| Compound | Symmetry | System | lab value | Method | Remark | Computed E_g [eV] |
|---|---|---|---|---|---|---|
| sodium cadmium gallium selenide NaCd2GaSe4 | I-4 | - | - | hybrid DFT (HSE06) | - | 1.94 |
| magnesium gallium selenide | P-42m | - | MgGa2Se4 (defect chalcopyrite-like, tetragonal, I-4): band gap = 2.96 eV (powder, 300 K, UV-Vis-NIR diffuse reflectance) | HISS | - | 2.71 |
| Cd7S5SeTe | R3m | - | - | hybrid DFT (HSE06) | - | 0.00 |
| Ba2GeSnZn2 | P-6m2 | - | - | hybrid DFT (HSE06) | - | 0.00 |
| yttrium platinum palladium silicide Y2Pt3PdSi2 | P3m1 | - | - | TM | - | 0.00 |
| Ru-Ag compound RuAg3 | P-6m2 | at the lattice parameters of RuRh3 | - | HISS | - | 0.00 |
| TiPt2Se6 | P-3m1 | at 8 GPa | - | MGGAC | - | 0.00 |
| Al5As2InN4 | R3 | +1.6% equibiaxial strain in (0001) | - | DFT (r2SCAN) | - | 1.14 |
| Ta-W-Ru compound Ta2WRu2 | I4mm | at the lattice parameters of Ta2WMo2 | - | DFT (r2SCAN) | - | 0.00 |
| BeMn4Se2Te3 | Cm | - | - | hybrid DFT (HSE06) | not the ground state | 1.52 |
| Sr-Ag-Al-Sn compound Sr6Ag3AlSn2 | C2 | - | - | sX-LDA | - | 0.00 |
| GeIn4S3 | I4/mmm | +2% uniaxial strain parallel to [100] | - | hybrid DFT (HSE06) | - | 0.00 |
| indium bismuth antimonide In4BiSb3 | P-43m | - | - | vdW-DF2 | - | 0.00 |
| barium copper zinc germanide Ba2CuZnGe2 | P-6m2 | at the lattice parameters of Ba2CuZnSn2 | - | DFT (PBEsol) | - | 0.00 |
| MgZnS2 | R3m | -3% biaxial strain in the (0001) plane | - | AM05 | - | 2.53 |
| Al4GaN2P3 | I-4m2 | +1.6% equibiaxial strain in (001) | - | HISS+SOC | - | 1.16 |